{"compound": "D019 Ti3Ga", "space_group": "P63/mmc", "method": "GGA-PBEsol", "C44 [GPa]": 59.63, "ω_max(Γ) of the simulation cell [cm⁻¹]": 289.9, "νH": 0.310, "longitudinal wave speed cL in a polycrystal [km/s]": 5.969, "polycrystalline shear wave velocity [km/s]": 3.133, "ΘD (elastic) [K]": 416.8, "experiment": "Debye temperature 430 K (polycrystal, calorimetric, specific heat)"}
{"compound": "half-Heusler MgNiSb", "method": "GGA-PBEsol", "C44 [GPa]": 47.01, "νH": 0.279, "longitudinal wave speed cL in a polycrystal [km/s]": 5.017, "polycrystalline shear wave velocity [km/s]": 2.778, "ΘD (elastic) [K]": 350.8}